Computed values

CHGNet 0.3.0 (machine-learned potential) predicts that N3 Nb1 Ti1 V1 (space group P3m1) has an average volume per atom of 10 Å^3/atom. rVV10 predicts that Sc4 Se1 Te5 (space group Cm) has a hole effective mass (harmonic mean over directions) of 0.452 m_0. GGA-PBEsol predicts that C1 O8 Si2 Sn1 (space group C2) (on the lattice of GeCSi2O8) has a calculated bandgap of 2.8 eV. GGA-PBEsol gives Ba2ZnMoO6 (space group Fm-3m) (-2.25% biaxial strain in the (001) plane) a calculated bandgap of 2.0 eV. GGA-PBEsol predicts that SnGe2TiO8 (space group Cmm2) has a ΔE$_f$ of -2.1 eV per atom. r²SCAN predicts that K1 La1 O6 Ru2 (space group I$\bar{4}$2m) (+0.75% biaxial strain in the (001) plane) has a lattice strain Δd/d$_0$ of the (001) planes of -0.524 %. PET-OMAD-S (machine-learned potential) gives wurtzite SiGe (space group P63mc) an arithmetic mean of the Voigt and Reuss shear moduli of 47.15 GPa, a modulus of elasticity (Hill average) of 117.5 GPa, an E − E(P3m1) of -0.47 meV per atom, a Poisson's ratio (Voigt–Reuss–Hill average) of 0.246, a Vickers hardness (empirical model) of 7.120 GPa and a v$_L$ (polycrystal) of 5.952 km/s. GGA-PBEsol gives Mg1 O3 Sn2 (space group P2$_1$/m) a ΔE$_f$ of -1.7 eV per atom. vdW-DF2 gives C3 N1 Zr4 (space group R$\bar{3}$m) (-2.25% biaxial strain in the (0001) plane) a DOS within ~0.2 eV of E$_F$ of 0.185 states/eV per atom, a strain-induced change in total energy of 20.36 meV per atom and an average in-plane normal stress (+ tensile, − compressive) of -10.95 GPa. r2SCAN+rVV10 predicts that Pt1 S2 Se2 Sn1 (space group P3m1) has a calculated bandgap of 0.3 eV. r²SCAN gives Ir1 Pd1 Ti6 (space group P$\bar{6}$m2) a DOS within ~0.2 eV of E$_F$ of 1.296 states/eV per atom. SevenNet-l3i5 (machine-learned potential) predicts that In2GaAl2P5 (space group R3m) (+1.2% uniaxial strain along [1-100]) has an average volume per atom of 23 Å^3/atom. HSE06@PBE predicts that Ge1 N2 Si1 (space group Ima2) (at 2.5 GPa) has a calculated bandgap of 2.4 eV. GGA-PBEsol gives Al3 N1 P2 (space group C222) (-1% uniaxial strain along [100]) a unit-cell edge length a of 5.042 angstrom, a lattice parameter b of 15.22 angstrom, a lattice parameter c of 5.125 angstrom, a density of 2.650 g/cm^3, an average nearest-neighbour interatomic distance of 2.092 angstrom and a shortest P–neighbor distance in the first coordination shell of 2.299 angstrom. GGA-PBE predicts that SrHf7 (space group Pmm2) (+2.25% biaxial strain in the (001) plane) has an average volume per atom of 25 Å^3/atom. PET-OMAD-S (machine-learned potential) predicts that Ba3Pb3Nb4S16 (space group C2/m) has an average volume per atom of 27 Å^3/atom. GGA-PBEsol gives SrRuO3 (space group I4/mcm) a DOS within ~0.2 eV of E$_F$ of 0.547 states/eV per atom, a spin polarization near E$_F$ of -18.72 % and a largest local spin magnetic moment μ$_{spin}$ of 1.094 μ_B. In experiments on SrRuO3 (Pnma), the ordered moment is 1.4 μB (for Ru, neutron powder diffraction). LDA gives FeTaS4 (space group Cmmm) a DOS within ~0.4 eV of E$_F$ of 0.696 states/eV per atom and a largest local spin magnetic moment μ$_{spin}$ of 1.033 μ_B. GGA-PBE gives Ag1 Au1 Sb2 (space group Cmmm) a ΔE$_f$ of 0.2 eV per atom. GGA-PBEsol predicts that Fe1 Mn1 Ni9 Pt1 (space group Amm2) has a unit-cell edge length a of 3.525 angstrom, a lattice parameter b of 5.008 angstrom, a lattice parameter c of 15.03 angstrom, a density of 10.44 g/cm^3, an average nearest-neighbour interatomic distance of 2.457 angstrom and a shortest Ni–neighbor distance in the first coordination shell of 2.437 angstrom. MACE-MPA-0 (machine-learned potential) predicts that Bi1 Ge1 Sb1 Te4 (space group C2/m) (-2.4% biaxial strain in the (001) plane) has a strain-induced change in total energy of 5.883 meV per atom and an average in-plane normal stress (+ tensile, − compressive) of -1.261 GPa. BLYP gives Al1 As1 Ga1 P1 (space group Pmm2) a calculated bandgap of 1.7 eV. r²SCAN gives cubic SrNbO$_3$ (on the lattice of BaNbO3) a Poisson's ratio (Voigt–Reuss–Hill average) of 0.281, a v$_L$ (polycrystal) of 6.890 km/s, a transverse acoustic velocity v$_T$ in polycrystalline form of 3.804 km/s and a θ$_D$ from the mean sound velocity of 526.4 K. GGA-PBEsol gives As1 Na1 Te2 (space group P4/mbm) an average volume per atom of 26 Å^3/atom. GLLB-SC gives Mo2 Se7 Te1 W2 (space group Pm) a calculated bandgap of 1.4 eV. GGA-PBE predicts that FeCoB2 (space group P21/m) (+2% uniaxial strain along [100]) has a magnetic moment per atom of 0.3 μB per atom. SevenNet-0 (machine-learned potential) predicts that Mg1 S5 Zn4 (space group R3m) has a bulk modulus of 67 GPa. r²SCAN gives C2 Ge3 Pb2 Si3 (space group R3m) a density of 6.138 g/cm^3, an average nearest-neighbour interatomic distance of 2.189 angstrom, a unit-cell edge length a of 3.522 angstrom, a lattice parameter c of 55.93 angstrom and a mean radius of the first coordination shell around the lead site of 2.871 angstrom. GGA-PBEsol predicts that Al5 B2 P7 (space group Imm2) (-1.5% biaxial strain in the (001) plane) has an average volume per atom of 17 Å^3/atom. PBE+U gives γ-HMnO$_2$ (at 4 GPa) a hole effective mass (harmonic mean over directions) of 2.834 m_0 and a largest local spin magnetic moment μ$_{spin}$ of 3.836 μ_B. PBEsol+D3(BJ) predicts that Ga4 S1 Se3 (space group P3m1) has an average volume per atom of 23 Å^3/atom. GGA-PBEsol predicts that Al2 Gd1 O6 Yb1 (space group P$\bar{3}$m1) (at 5 GPa) (remark: 4f levels left out) has a calculated bandgap of 3.3 eV.